DFT results

We ran PBE on tetragonal BrCl₃Cs₂Rb₂ (space group P4mm, no. 99) (+0.8% biaxial strain in the (100) plane) and found that its energy relative to the unstrained cell is 0.350 meV/atom and its mean in-plane stress, positive in tension is 0.191 GPa.
When rhombohedral ordered Ge₀.₆Si₀.₄ (space group R3̄m, no. 166) (-2.4% biaxial strain in the (0001) plane) is calculated with PBEsol, the lattice constant a is 3.842 Å, the lattice constant c is 48.69 Å, the density is 4.386 g/cm³, the mean distance to the nearest neighbour is 2.373 Å, the shortest distance from Si to its first shell of neighbours is 2.350 Å and the longest distance from Si to its first shell of neighbours is 2.401 Å.
When β-tin Si (space group I41/amd) (+1.2% uniaxial strain along [110]) is calculated with r2SCAN, the density of states within about 0.2 eV of the Fermi level is 0.334 states/eV per atom, the mean Fermi velocity is 13.14 10⁵ m/s, the energy relative to the unstrained cell is 1.546 meV/atom and the uniaxial stress, positive in tension is 2.229 GPa.
When a 2D form of Ga₄SSeTe₂ is calculated with PBE, the calculated band gap is 1.02 eV.
When rhombohedral C₂CdHgO₆ (space group R3̄, no. 148) is calculated with revPBE, the hole mass (harmonic mean over directions) is 1.786 m_e.
We ran r2SCAN on orthorhombic C₃GeSi₄ (space group Amm2, no. 38) (+1.6% uniaxial strain along [010]) and found that its volume is 12.7 Å³ per atom.
We ran MACE-MPA-0 (machine-learned potential) on HfZr4TiN6 (space group Pm) and found that its formation energy is -1.74 eV per atom.
When tetragonal ordered AlP₀.₅As₀.₅ (space group P4̄m2, no. 115) (+4.5% shear strain between [001] and [110]) is calculated with HSE06, the calculated smallest direct gap is 2.084 eV.
When InGa7Se8 (space group P3m1) (+3.6% shear strain between [1-100] and [0001]) is calculated with r2SCAN+rVV10, the mean electron effective mass is 0.14 electron masses.
We ran rev-vdW-DF2 on tetragonal HS (space group P4₁2₁2, no. 92) and found that its elastic constant C33 is 17.68 GPa, its elastic constant C44 is 9.45 GPa and its Poisson's ratio (Hill average) is 0.278.
We ran rev-vdW-DF2 on Ge2Al2Te5 (space group P-3m1) (at 4 GPa) and found that its volume is 25.1 Å³ per atom.
We ran PBEsol on Ni5Si3 (space group Cmmm) and found that its formation energy is -0.57 eV per atom.
We ran HSEsol on ottemannite S₃Sn₂ (space group Pnma, no. 62) (+3% biaxial strain in the (010) plane) and found that its calculated band gap is 1.28 eV. When unstrained S3Sn2 (Pnma) is measured, the band gap is 1.14 eV (powder, optical measurement).
We ran PBE+D4 on trigonal Ga₂SSe₃Tl₂ (space group P3m1, no. 156) (remark: doubtful: the gap is so narrow that the bands may be crossed or inverted) and found that its calculated band gap is 0.11 eV.
We ran mBJ on orthorhombic Hf₂KO₆Y (space group Amm2, no. 38) (on the lattice of KLaHf2O6) and found that its calculated smallest direct gap is 5.968 eV.
We ran PBEsol on a 2D form of Se₂V (+2.4% biaxial strain in its plane) (remark: not the ground state; doubtful) and found that its net magnetic moment is 0.18 μB per atom.
We ran r2SCAN on rhombohedral GaInMn₂Ni₄ (space group R3̄m, no. 166) (-1.2% uniaxial strain along [1-100]) and found that its net magnetic moment is 1.16 μB per atom. Experiment gives unstrained GaInMn2Ni4 (alloy, Fm-3m) a saturation moment per atom of 1.034 μB (6 K, SQUID magnetometry).
We ran GFN1-xTB (tight binding) on tetragonal Se₃W (space group P4/ncc, no. 130) (-1% biaxial strain in the (001) plane) and found that its volume is 26.1 Å³ per atom.
We ran optB88-vdW on simple cubic Ge (space group Pm3̄m, no. 221) and found that its volume is 20.9 Å³ per atom. Experimentally, Ge (Fd-3m) has a volume of 22.64 Å³/atom (298 K, diffraction).
We ran PBE0@PBE on corundum-type In₂O₃ (at 2 GPa) and found that its calculated smallest direct gap is 3.417 eV. Measurements on In2O3 (cubic, Ia-3) at ambient pressure find a band gap of 2.8 eV.
We ran PBEsol on epsilon-FeSi (space group P2₁3, no. 198) (+1% biaxial strain in the (111) plane) and found that its lattice constant a is 4.444 Å, its density is 6.353 g/cm³, its mean distance to the nearest neighbour is 2.277 Å, its shortest distance from Fe to its first shell of neighbours is 2.260 Å, its longest distance from Fe to its first shell of neighbours is 2.742 Å and its strain normal to the (111) plane is -0.558 %. Measurements on unstrained FeSi (P213) find a = 4.483 Å. Measurements on unstrained FeSi (cubic, P213) find a density of 6.1 g/cm³ (298 K).
We ran WC on trigonal Cs₂F₆Ti (space group P3̄m1, no. 164) (+0.75% biaxial strain in the (0001) plane) and found that its energy relative to the unstrained cell is 0.422 meV/atom and its mean in-plane stress, positive in tension is 0.458 GPa.
When cubic perovskite BaO₃Zr is calculated with MACE-MPA-0 (machine-learned potential), the shear modulus (Hill average) is 85.47 GPa, the Young's modulus (Hill average) is 215.4 GPa, the elastic constant C11 is 285.1 GPa, the elastic constant C12 is 81.87 GPa, the elastic constant C44 is 76.12 GPa and the Poisson's ratio (Hill average) is 0.260. Experiment gives it a shear modulus of 97.2 GPa (polycrystal, 96% dense, 298 K), a Young's modulus of 240.5 GPa (polycrystal, 96% dense, 298 K) and a Poisson's ratio of 0.31.
We ran r2SCAN on Ru2Co2PtSi10 (space group R3m) and found that its volume is 14.1 Å³ per atom.
We ran PBE on cubic GePd (space group P2₁3, no. 198) and found that its density of states within about 0.2 eV of the Fermi level is 0.308 states/eV per atom.
We ran PET-OMat-S (machine-learned potential) on W2NbSi6 (space group C2/m) and found that its bulk modulus is 198 GPa.
When orthorhombic BRe₃ (space group Cmcm, no. 63) (at 5 GPa) is calculated with PBEsol, the density of states within about 0.2 eV of the Fermi level is 0.538 states/eV per atom.
When Mn3Fe3O8 (space group R-3m) is calculated with PBEsol (remark: not the ground state), the density of states within about 0.4 eV of the Fermi level is 0.833 states/eV per atom, the spin polarisation near the Fermi level is -17.61 % and the largest spin moment on one atom is 4.319 μB.
We ran r2SCAN on orthorhombic Be₃HgS₂Se₂ (space group Pmm2, no. 25) and found that its lattice constant a is 3.651 Å, its lattice constant b is 3.685 Å, its lattice constant c is 10.91 Å, its density is 5.085 g/cm³, its mean distance to the nearest neighbour is 2.223 Å and its shortest distance from Be to its first shell of neighbours is 2.136 Å.
We ran MACE-MPA-0 (machine-learned potential) on monoclinic As₆GaIn₅ (space group Cm, no. 8) (+1.2% biaxial strain in the (001) plane) and found that its volume is 29.2 Å³ per atom.
We ran r2SCAN on smithsonite (ZnCO3) (space group R-3c) (at 20 GPa) and found that its hole mass (harmonic mean over directions) is 1.579 m_e.
When Ba2H3NO6 (space group P-62m) is calculated with LDA, the hole mass (harmonic mean over directions) is 1.376 m_e.